Simulation summary

* AlB₃As₄ [Imm2]: vdW-DF calculated band gap 0.00 eV
* Cd₃In₂SnO₈ [Cm], +0.8% biaxial strain in the (010) plane: PBEsol longest Cd–X distance (X = first-shell neighbor) 2.292 angstrom, strain perpendicular to the (010) plane -0.959 %
* KNaZn₂F₆ [Fm-3m], -1.5% uniaxial strain along [001]: PBE (remark: doubtful) hole eff. mass (directional harmonic avg.) 1.122 m₀
* chalcopyrite ZnSiAs₂: PET-OMat-S (machine-learned potential) B0 67 GPa
* δ′-Ti₂N [I4₁/amd], -1.5% biaxial strain in the (100) plane, other dimensions held: r2SCAN average DOS within approximately ±0.2 eV of the Fermi level 0.422 states/eV per atom
* MnFePtCo [Pmmm], +1% biaxial strain in the (100) plane, other dimensions held: PBE (remark: doubtful) magnetization M 0.00 μB/atom
* NaLaTi₂O₆ [I-42m], at 4 GPa: PET-OMAD-S (machine-learned potential) volume per atom 11.2 Å^3/atom
* VHf₂S₂Se₄ [C2/m]: PBE (remark: doubtful: a missing or small moment may come from starting with too little spin, or none) average DOS within approximately ±0.2 eV of the Fermi level 0.578 states/eV per atom
* WMo₄ [I4/m]: LDA a 6.969 angstrom, lattice parameter c 3.112 angstrom, mass density 12.47 g cm⁻³, avg. NN distance rNN 2.696 angstrom, min. Mo–1NN distance 2.695 angstrom, longest Mo–X distance (X = first-shell neighbor) 2.699 angstrom
* AuCu3Sn4 [C2/m], +1.5% shear strain between [010] and [100]: PW91 calculated band gap 0.00 eV
* LiH [Fm-3m], +2% biaxial strain in the (001) plane: PBEsol lowest zone-center optical phonon frequency (negative if imaginary) 549.3 cm^-1, average electronic part of the relative permittivity 4.642, n∞ (orientational average) 2.155, linear birefringence (e-ray index minus o-ray index) -0.050; vs lab value: unstrained LiH (Fm-3m): electronic permittivity = 3.6 (low temperature), refractive index = 1.9 (prism indices at 436-589 nm extrapolated to infinite wavelength)
* GeSiO4 [P21], -3.6% biaxial strain in the (100) plane, other dimensions held: PBE+D3 electron band mass 0.57 m₀
* K3Cl2Br [I4/mmm], +3% uniaxial strain along [110]: HSE06@PBE calculated band gap 5.90 eV
* Ga₃As₂Sb [Imm2], -3% biaxial strain in the (100) plane, other dimensions held: HSE06@PBE calculated Eg (direct) 1.175 eV
* Hf₂Ru₂AsP [P-6]: SevenNet-0 (machine-learned potential) B0 200 GPa
* LaAgPb5 [P4/mmm], +0.75% biaxial strain in the (001) plane: PBE average DOS within approximately ±0.2 eV of the Fermi level 0.468 states/eV per atom, avg. in-plane stress (+ = tension) 0.216 GPa
* Sn2Ge3Si7 [P3m1]: rSCAN volume per atom 23.0 Å^3/atom
* TiMoSe₄ [P-6m2], -1.5% uniaxial strain along [0001]: GFN1-xTB (tight binding) (remark: doubtful: it relaxed to a cell whose proportions differ from the given one's by over 8%) calculated band gap 0.00 eV
* ZrHf₂TiS₈ [C222], +3% uniaxial strain along [001]: PBE volume per atom 23.3 Å^3/atom
* MgS [P3m1], -1% biaxial strain in the (0001) plane: PBE lowest zone-center optical phonon frequency (negative if imaginary) 34.51 cm^-1, average electronic part of the relative permittivity 4.043, n∞ (orientational average) 2.011, linear birefringence (e-ray index minus o-ray index) 0.009; vs lab value: unstrained MgS (Fm-3m): refractive index = 2.271 (at 589 nm, 298 K); unstrained MgS (rock salt, Fm-3m): electronic permittivity = 5.1
* W3MoS8 [P-6m2], +1% uniaxial strain along [1-100], other dimensions held: GFN1-xTB (tight binding) strain energy Es 1.000 meV atom⁻¹, uniaxial stress σ (positive in tension) 1.848 GPa
* rock-salt CeP: PBE+D3 (remark: doubtful) average DOS within approximately ±0.2 eV of the Fermi level 2.358 states/eV per atom, spin polarization ratio near the Fermi energy 59.45 %
* Mg₃Sn₂O₅ [Immm]: MACE-MPA-0 (machine-learned potential) (remark: without LO-TO splitting) top zone-centre optical mode 520 cm^-1
* FeIrMn2 [Fm-3m], +0.5% uniaxial strain along [001]: MS2 average DOS within approximately ±0.2 eV of the Fermi level 0.597 states/eV per atom, mean Fermi speed 3.872 10⁵ m/s, spin polarization ratio near the Fermi energy 83.77 %, maximum local spin moment 3.245 μB
* LiNiO2 [I41/amd]: PBE average DOS within approximately ±0.2 eV of the Fermi level 0.314 states/eV per atom, ΔE relative to R-3m -9.66 meV atom⁻¹
* SnGeSTe [R3m]: HSE06@PBE calculated band gap 0.56 eV
* Co₂NiSi₆ [Immm]: r2SCAN (remark: doubtful: it includes the strain energy of another functional's geometry) formation enthalpy -0.43 eV per atom
* Na₂LiNbO₄ [P-6m2]: revPBE (remark: doubtful) average DOS within approximately ±0.2 eV of the Fermi level 0.403 states/eV per atom
* HfSnO₄ [Cm]: MACE-MPA-0 (machine-learned potential) formation enthalpy -2.67 eV per atom
* Be₅Fe₂Al₄ [C2/m]: PBE a 7.535 angstrom, lattice parameter b 4.372 angstrom, lattice parameter c 7.810 angstrom, mass density 3.529 g cm⁻³, avg. NN distance rNN 2.306 angstrom, lattice parameter β (conventional cell) 104.5 degrees
* W₂TeO₉ [Cmmm], -1.2% uniaxial strain along [001]: PBEsol volume per atom 14.7 Å^3/atom
* rock-salt ScN: PW91 volume per atom 11.5 Å^3/atom; vs lab value: volume = 10.94 Å³/atom (diffraction)